triclinic Sr₂Al₂Si₂P₃N₃ (P1, #1) was studied in TPSS (remark: doubtful: it includes the strain energy of another functional's geometry), where its mixing energy relative to SrAlSiN₃ and SrAlSiP₃ in the P21 structure equals 77.27 meV atom⁻¹.
hexagonal SiC (P6̄m2, #187) (uniaxially strained by -3% along [0001]) was studied in GFN1-xTB (tight binding), where its average volume per atom equals 15.5 Å^3/atom. Experimentally, unstrained SiC (R3m) has a volume of 10.33 Å³/atom (diffraction).
Sr2SeTe (R-3m) (on the lattice of Ca2SeTe) was studied in LDA, where its calculated band-gap energy equals 0.99 eV.
monoclinic Zr₆In₃C₂As (Cm, #8) was studied in optB86b-vdW (remark: doubtful: it includes the strain energy of another functional's geometry), where its E_form equals -0.67 eV atom⁻¹.
Within r²SCAN, tetragonal Ag₂CdGeS₄ (I4̄, #82) (under biaxial strain of +1.5% in the (001) plane) is found to have a strain-induced change in total energy of 1.448 meV atom⁻¹ and a direction-averaged in-plane stress σip (positive for tension) of 0.668 GPa.
Within HSE, InGa2Al2As5 (I-4m2) (-3% uniaxial strain along [110]) (remark: without LO-TO splitting) is found to have a highest Γ-point phonon frequency of 392 1/cm.
Within PET-OMAD-S (machine-learned potential), hcp Au (P63/mmc) is found to have a Debye temperature from elastic constants of 153.1 K. Experimentally, Au (Fm-3m) has a Debye temperature of 165 K (low-temperature value).
Within MACE-MPA-0 (machine-learned potential), CaSn2Bi (P4/mmm) is found to have an elastic stiffness coefficient c44 of 16.36 GPa, a Hill-averaged Poisson ratio of 0.342, a polycrystalline longitudinal elastic wave velocity vl of 2.877 km/s, a shear sound speed (polycrystalline) of 1.409 km/s and a Debye temperature from elastic constants of 153.7 K.
Within r²SCAN, BaCaAg2Sn2 (Imm2) (-1.5% biaxial strain in the (100) plane) is found to have a first-shell Sn bond distance (max.) of 3.592 Å and a strain perpendicular to the (100) plane of 1.038 %.
trigonal In₄NAs₃ (P3m1, #156) (pressurized to 6 GPa) was studied in TM, where its density of states within about 0.2 eV of the Fermi energy equals 0.095 states/eV per atom.
Within r²SCAN, tetragonal Li₂HgBr₄ (I4̄2m, #121) is found to have a calculated lowest direct band-gap energy E_dir of 2.907 eV.
orthorhombic NiB (Cmcm, #63) was studied in HSE, where its density of states within about 0.2 eV of the Fermi energy equals 0.190 states/eV per atom and its average electron speed at the Fermi level equals 6.809 10⁵ m/s.
Within LDA, Ag2SiSn (P4/mmm) (remark: doubtful) is found to have an average electron speed at the Fermi level of 10.45 10⁵ m/s.
Within GGA-PBEsol, rhombohedral BaAu₂Sn (R3̄m, #166) is found to have an average volume per atom of 27.0 Å^3/atom.
cubic perovskite MgRbCl₃ was studied in HSE, where its calculated lowest direct band-gap energy E_dir equals 6.011 eV.
Within HSE, trigonal Fe₅Ge (P3̄m1, #164) is found to have an E_form of -0.10 eV atom⁻¹.
trigonal MgLaCo₂P₂ (P3̄m1, #164) was studied in BEEF-vdW, where its average volume per atom equals 15.9 Å^3/atom.
Within GGA-PBEsol, beta-Sn (I4₁/amd, #141) ([100] axis strained by -3.6%, remaining dimensions unchanged) (remark: without LO-TO splitting) is found to have a highest Γ-point phonon frequency of 150 1/cm. Experiment gives unstrained Sn (beta-Sn, body-centred tetragonal, I41/amd) a highest zone-centre phonon of 125.1 cm⁻¹ (300 K, Raman scattering).
MgZn4O5 (R-3m) was studied in GGA-PBEsol, where its modulus of rigidity (Hill average) equals 75.08 GPa, its Young's modulus (Voigt–Reuss–Hill average) equals 197.8 GPa, its elastic stiffness coefficient c11 equals 295.3 GPa, its elastic stiffness coefficient c12 equals 128.4 GPa and its elastic stiffness coefficient c13 equals 117.8 GPa.
rhombohedral EuOH (R3̄m, #166) was studied in GGA-PBEsol, where its average volume per atom equals 13.2 Å^3/atom.
Within PET-OMat-S+D3(BJ) (machine-learned potential), tetragonal Cs₂SiCl₅Br (I4mm, #107) is found to have an average volume per atom of 30.4 Å^3/atom.
Within r²SCAN, tetragonal NbRh₃Al₂ (P4/mmm, #123) (cell parameters taken from NbRh₃Ga₂) (remark: without LO-TO splitting) is found to have a highest Γ-point phonon frequency of 364 1/cm.
POCl (P4/nmm) was studied in HSE06+D3, where its calculated lowest direct band-gap energy E_dir equals 2.839 eV.
kotulskite (PdTe) (under biaxial strain of +1% in the (0001) plane) was studied in HSE, where its calculated band-gap energy equals 0.00 eV. In the lab, unstrained PdTe (P63/mmc) shows a band gap of 0 eV (a metal, no gap).
BaMn2Sn2 (I4/mmm) (+1.5% shear strain between [100] and [001]) was studied in MACE-MPA-0 (machine-learned potential), where its strain-induced change in total energy equals 0.316 meV atom⁻¹ and its shear stress σs equals 0.254 GPa.
Within OFR2, monoclinic Sc₄AsSb₂Bi (P2/m, #10) (under biaxial strain of -1.2% in the (001) plane) is found to have a calculated band-gap energy of 0.00 eV.
monoclinic InAl₂GaBAs₅ (Cm, #8) was studied in HSE, where its lowest Γ-point phonon frequency excluding acoustic modes (imaginary reported as negative) equals 56.22 1/cm.
Within GGA-PBEsol, monoclinic ordered Zr₀.₅Ti₀.₅Zn₅ (C2/m, #12) is found to have a compression modulus of 105 GPa.
Within GGA-PBEsol, Y2Se3 (C2/m) is found to have a shear sound speed (polycrystalline) of 2.409 km/s and a Debye temperature from elastic constants of 262.5 K.
trigonal K₃Nb₂BiO₉ (P3̄m1, #164) was studied in GGA-PBEsol, where its me* equals 0.37 mₑ.
Within r²SCAN, ScGaAl2N4 (P4mm) (at 4 GPa) is found to have a unit-cell edge length a of 2.991 Å, a cell length c of 8.322 Å, a crystallographic density Dx of 5.011 g/cc, a ⟨dNN⟩ of 1.999 Å, a smallest first-neighbour distance of aluminum of 1.933 Å and a first-shell Al bond distance (max.) of 2.115 Å.
orthorhombic Mg₃Hf₃NiPd₅ (Cmm2, #35) (pressurized to 16 GPa) was studied in HSE, where its average volume per atom equals 15.3 Å^3/atom.